Computed values

With DFT (PBEsol), we obtain for orthorhombic Co2C (dicobalt carbide) (Pnnm, No. 58) a unit-cell edge length a of 4.300 Å, a length of lattice vector b of 4.315 Å, a c of 2.840 Å, a ρ of 8.186 g cm⁻³, an average nearest-neighbor distance ⟨d_NN⟩ of 1.877 Å and a mean nearest-neighbour (NN) distance of cobalt for a coordination number of 3 of 1.877 Å. In experiments on it, a = 4.447, b = 4.371, c = 2.897 Å (X-ray powder diffraction, on the paper's own axes) and the density is 7.76 g/cm³.

With DFT (PBEsol), we obtain for tetragonal BaCo2Ga2 (I4/mmm, No. 139) a unit-cell edge length a of 4.202 Å, a c of 10.95 Å, a ρ of 6.775 g cm⁻³, an average nearest-neighbor distance ⟨d_NN⟩ of 2.557 Å and a mean nearest-neighbour (NN) distance of gallium for a coordination number of 4 of 2.339 Å.